{"compound": "PtCoRuNb", "space_group": "Pmmm, No. 47", "system": "(001)-plane biaxial strain: -1.5%", "method": "DFT (r2SCAN)", "lattice constant a [Å]": 3.686, "lattice constant b [Å]": 3.715, "lattice constant c [Å]": 4.004, "density [g/cm³]": 13.57, "mean distance to the nearest neighbour [Å]": 2.617, "shortest distance from Nb to its first shell of neighbours [Å]": 2.617}
{"compound": "Al₅AgCo₄", "space_group": "P4/mmm, No. 123", "method": "DFT-PBEsol", "lattice constant a [Å]": 2.819, "lattice constant c [Å]": 15.34, "density [g/cm³]": 6.518, "mean distance to the nearest neighbour [Å]": 2.478}
{"compound": "CuRuMoW", "space_group": "Pmm2, No. 25", "system": "at a pressure of 5 GPa", "method": "DFT (r2SCAN)", "lattice constant a [Å]": 2.742, "lattice constant b [Å]": 4.327, "lattice constant c [Å]": 4.711, "density [g/cm³]": 13.20, "mean distance to the nearest neighbour [Å]": 2.659, "shortest distance from W to its first shell of neighbours [Å]": 2.690}
{"compound": "Bi₂GaIn", "space_group": "C2/m, No. 12", "system": "(001)-plane biaxial strain: +2.4%", "method": "DFT (r2SCAN)", "lattice constant a [Å]": 7.128, "lattice constant b [Å]": 5.559, "lattice constant c [Å]": 11.81, "density [g/cm³]": 8.561, "mean distance to the nearest neighbour [Å]": 2.908, "shortest distance from In to its first shell of neighbours [Å]": 2.871}
{"compound": "Ta₃SBr₇", "space_group": "Cm, No. 8", "system": "uniaxial [010] strain of -1.5%", "method": "r2SCAN+D3(BJ)", "lattice constant a [Å]": 12.33, "lattice constant b [Å]": 6.981, "lattice constant c [Å]": 8.795, "density [g/cm³]": 6.889, "mean distance to the nearest neighbour [Å]": 2.549, "shortest distance from Ta to its first shell of neighbours [Å]": 2.390}
{"compound": "Sc₄Se₃Te₃", "space_group": "R3̄m, No. 166", "system": "(0001)-plane biaxial strain: +1.5%", "method": "HSE06+D3", "lattice constant a [Å]": 4.044, "lattice constant c [Å]": 59.04, "density [g/cm³]": 4.764, "mean distance to the nearest neighbour [Å]": 2.771, "shortest distance from Sc to its first shell of neighbours [Å]": 2.627, "longest distance from Sc to its first shell of neighbours [Å]": 2.888}
{"compound": "Y₄CSn₂", "space_group": "I4/mmm, No. 139", "method": "DFT (r2SCAN)", "lattice constant a [Å]": 4.791, "lattice constant c [Å]": 15.93, "density [g/cm³]": 5.494, "mean distance to the nearest neighbour [Å]": 2.663}
{"compound": "Sn₃Mg₄S₇", "space_group": "Imm2, No. 44", "system": "at a pressure of 1.5 GPa", "method": "hybrid DFT (HSE06)", "lattice constant a [Å]": 3.777, "lattice constant b [Å]": 5.508, "lattice constant c [Å]": 27.49, "density [g/cm³]": 3.936, "mean distance to the nearest neighbour [Å]": 2.617, "shortest distance from Mg to its first shell of neighbours [Å]": 2.530}
{"compound": "TiHf₄Se₈Te₂", "space_group": "P3m1, No. 156", "method": "r2SCAN+rVV10", "lattice constant a [Å]": 3.755, "lattice constant c [Å]": 31.52, "density [g/cm³]": 7.114, "mean distance to the nearest neighbour [Å]": 2.674}
{"compound": "Na₂IrF₆ (disodium hexafluoroiridate)", "space_group": "P3̄1m, No. 162", "system": "at a pressure of 7.5 GPa", "method": "DFT (r2SCAN)", "remark": "doubtful: the run may have ended in a false, metastable or unconverged electronic or spin state", "lattice constant a [Å]": 5.285, "lattice constant c [Å]": 4.363, "density [g/cm³]": 5.541, "mean distance to the nearest neighbour [Å]": 1.982, "shortest distance from F to its first shell of neighbours [Å]": 1.930, "longest distance from F to its first shell of neighbours [Å]": 1.930}
{"compound": "VMoCr₂N₄", "space_group": "P6̄m2, No. 187", "system": "(0001)-plane biaxial strain: -1.5%", "method": "DFT (r2SCAN)", "lattice constant a [Å]": 2.722, "lattice constant c [Å]": 10.58, "density [g/cm³]": 7.506, "mean distance to the nearest neighbour [Å]": 2.042, "shortest distance from Mo to its first shell of neighbours [Å]": 2.113, "longest distance from Mo to its first shell of neighbours [Å]": 2.113}
{"compound": "Ti2W5", "space_group": "Fmmm", "system": "-1.5% biaxial strain in the (001) plane", "method": "DFT (r2SCAN)", "lattice constant a [Å]": 3.123, "lattice constant b [Å]": 4.442, "lattice constant c [Å]": 31.78, "density [g/cm³]": 15.29, "mean distance to the nearest neighbour [Å]": 2.715, "shortest distance from Ti to its first shell of neighbours [Å]": 2.715}
{"compound": "Cu5Zn2Ga", "space_group": "I4/mmm", "system": "+3.6% uniaxial strain along [110]", "method": "DFT (r2SCAN)", "lattice constant a [Å]": 3.878, "lattice constant c [Å]": 13.19, "density [g/cm³]": 8.677, "mean distance to the nearest neighbour [Å]": 2.533, "shortest distance from Zn to its first shell of neighbours [Å]": 2.533, "longest distance from Zn to its first shell of neighbours [Å]": 2.763}
{"compound": "MoReNb₄", "space_group": "Cmmm, No. 65", "system": "at a pressure of 4.5 GPa", "method": "DFT (r2SCAN)", "lattice constant a [Å]": 4.524, "lattice constant b [Å]": 9.722, "lattice constant c [Å]": 4.527, "density [g/cm³]": 10.90, "mean distance to the nearest neighbour [Å]": 2.751, "shortest distance from Mo to its first shell of neighbours [Å]": 2.749}
{"compound": "Pd₂B", "space_group": "Pnnm, No. 58", "system": "at a pressure of 4 GPa", "measured": "Pd2B (Pnnm): a = 4.692, b = 5.127, c = 3.11 Å (diffraction, on the paper's own axes); Pd2B (orthorhombic, Pnnm) at ambient pressure: density = 9.93 g/cm³ (theoretical density)", "method": "DFT (r2SCAN)", "lattice constant a [Å]": 4.680, "lattice constant b [Å]": 5.109, "lattice constant c [Å]": 3.131, "density [g/cm³]": 9.921, "mean distance to the nearest neighbour [Å]": 2.101, "mean distance from the Pd site to its 3 nearest neighbours [Å]": 2.108}
{"compound": "RuPN", "space_group": "Pmn2₁, No. 31", "system": "atomic ordering with Pm symmetry", "method": "DFT (r2SCAN)", "lattice constant a [Å]": 2.808, "lattice constant b [Å]": 4.537, "lattice constant c [Å]": 5.395, "density [g/cm³]": 7.058, "mean distance to the nearest neighbour [Å]": 1.827}
{"compound": "PtTbC₂", "space_group": "Amm2, No. 38", "system": "uniaxial [100] strain of +1%", "method": "DFT-PBEsol", "lattice constant a [Å]": 3.629, "lattice constant b [Å]": 4.683, "lattice constant c [Å]": 6.431, "density [g/cm³]": 11.49, "mean distance to the nearest neighbour [Å]": 1.885, "shortest distance from C to its first shell of neighbours [Å]": 1.372}
{"compound": "CV2", "space_group": "P-3m1", "measured": "a = 2.906, c = 4.597 Å (Mo2C type, pseudohexagonal), density = 5.75 g/cm³ (Mo2C type, x-ray)", "method": "DFT (r2SCAN)", "lattice constant a [Å]": 2.877, "lattice constant c [Å]": 4.502, "density [g/cm³]": 5.861, "mean distance to the nearest neighbour [Å]": 2.017, "shortest distance from C to its first shell of neighbours [Å]": 2.017, "longest distance from C to its first shell of neighbours [Å]": 2.017}
{"compound": "BaAl2SnO6", "space_group": "P4/mmm", "system": "at 8 GPa", "method": "DFT (r2SCAN)", "lattice constant a [Å]": 3.750, "lattice constant c [Å]": 7.287, "density [g/cm³]": 6.578, "mean distance to the nearest neighbour [Å]": 1.981, "shortest distance from O to its first shell of neighbours [Å]": 1.765, "longest distance from O to its first shell of neighbours [Å]": 1.884}
{"compound": "AuPdSc₂", "space_group": "P4/mmm, No. 123", "method": "DFT (r2SCAN)", "remark": "doubtful: the k-mesh, or the interpolation on it, may be too coarse", "lattice constant a [Å]": 3.322, "lattice constant c [Å]": 27.14}
{"compound": "Sn₂GeSi", "space_group": "R3m, No. 160", "method": "DFT (r2SCAN)", "lattice constant a [Å]": 4.290, "lattice constant c [Å]": 42.27, "density [g/cm³]": 5.000, "mean distance to the nearest neighbour [Å]": 2.578}
{"compound": "Au₂Co₂Ti₃Hf", "space_group": "Cm, No. 8", "system": "at a pressure of 5 GPa", "method": "DFT (r2SCAN)", "lattice constant a [Å]": 10.75, "lattice constant b [Å]": 8.454, "lattice constant c [Å]": 6.089, "density [g/cm³]": 11.29, "mean distance to the nearest neighbour [Å]": 2.460, "shortest distance from Au to its first shell of neighbours [Å]": 2.685}
{"compound": "Bi₃S₃O₂", "space_group": "I4/mmm, No. 139", "system": "at a pressure of 2 GPa", "measured": "Bi3S3O2 (I4/mmm) at ambient pressure: a = 3.967, c = 41.285 Å (diffraction)", "method": "HSE06+D3", "lattice constant a [Å]": 3.894, "lattice constant c [Å]": 41.92, "density [g/cm³]": 7.891, "mean distance to the nearest neighbour [Å]": 2.381, "shortest distance from O to its first shell of neighbours [Å]": 2.317, "longest distance from O to its first shell of neighbours [Å]": 2.318}
{"compound": "VAgF₆", "space_group": "R3̄, No. 148", "method": "DFT (r2SCAN)", "lattice constant a [Å]": 5.103, "lattice constant c [Å]": 14.55, "density [g/cm³]": 4.140, "mean distance to the nearest neighbour [Å]": 1.868}
{"compound": "WY₆O₁₂", "space_group": "R3̄, No. 148", "system": "uniaxial [0001] strain of +2%", "measured": "unstrained WY6O12 (Fm-3m): density = 6000 kg/m³; unstrained WY6O12 (R-3): a = 9.751, c = 9.309 Å (diffraction)", "method": "hybrid DFT (HSE06)", "lattice constant a [Å]": 9.693, "lattice constant c [Å]": 9.493, "density [g/cm³]": 5.865, "mean distance to the nearest neighbour [Å]": 2.089, "shortest distance from Y to its first shell of neighbours [Å]": 2.179, "longest distance from Y to its first shell of neighbours [Å]": 2.681}
{"compound": "TiSn3Se8", "system": "sheet, -0.75% uniaxial strain in its plane, at right angles to a shortest lattice vector", "method": "hybrid DFT (HSE06)", "lattice constant a [Å]": 3.764, "lattice constant b [Å]": 13.02, "mean distance to the nearest neighbour [Å]": 2.645, "height between the outermost atoms [Å]": 3.168, "shortest distance from Ti to its first shell of neighbours [Å]": 2.590, "longest distance from Ti to its first shell of neighbours [Å]": 2.590}
{"compound": "TiHf₄S₅Se₅", "space_group": "P3m1, No. 156", "system": "(0001)-plane biaxial strain: +1%", "method": "r2SCAN+D3(BJ)", "lattice constant a [Å]": 3.690, "lattice constant c [Å]": 29.91, "density [g/cm³]": 6.200, "mean distance to the nearest neighbour [Å]": 2.577, "shortest distance from Se to its first shell of neighbours [Å]": 2.611, "longest distance from Se to its first shell of neighbours [Å]": 2.667}
{"compound": "Ni₂FeAlC", "space_group": "P4/mmm, No. 123", "method": "DFT (r2SCAN)", "lattice constant a [Å]": 3.738, "lattice constant c [Å]": 3.792, "density [g/cm³]": 6.653, "mean distance to the nearest neighbour [Å]": 2.029}
{"compound": "Rh4CoPtAl6", "space_group": "P4/mmm", "method": "DFT-PBEsol", "lattice constant a [Å]": 2.923, "lattice constant c [Å]": 18.33, "density [g/cm³]": 8.778, "mean distance to the nearest neighbour [Å]": 2.555}
{"compound": "Co₂YSi₂", "space_group": "I4/mmm, No. 139", "system": "at a pressure of 5 GPa", "measured": "Co2YSi2 (I4/mmm) at ambient pressure: a = 3.888, c = 9.734 Å (powder, X-ray diffraction)", "method": "DFT (r2SCAN)", "lattice constant a [Å]": 3.817, "lattice constant c [Å]": 9.610, "density [g/cm³]": 6.236, "mean distance to the nearest neighbour [Å]": 2.383, "shortest distance from Y to its first shell of neighbours [Å]": 2.969, "longest distance from Y to its first shell of neighbours [Å]": 3.068}
{"compound": "SnAl₃IrY₃Ge", "space_group": "P6̄, No. 174", "method": "DFT (r2SCAN)", "lattice constant a [Å]": 7.113, "lattice constant c [Å]": 4.262, "density [g/cm³]": 6.503, "mean distance to the nearest neighbour [Å]": 2.774, "shortest distance from Ge to its first shell of neighbours [Å]": 2.831, "longest distance from Ge to its first shell of neighbours [Å]": 2.991}
{"compound": "Al₃Ag₈CoTi₄", "space_group": "P4/mmm, No. 123", "system": "at a pressure of 8 GPa", "method": "DFT (r2SCAN)", "lattice constant a [Å]": 2.913, "lattice constant c [Å]": 29.19, "density [g/cm³]": 8.006, "mean distance to the nearest neighbour [Å]": 2.710, "mean distance from the Ag site to its 13 nearest neighbours [Å]": 2.852}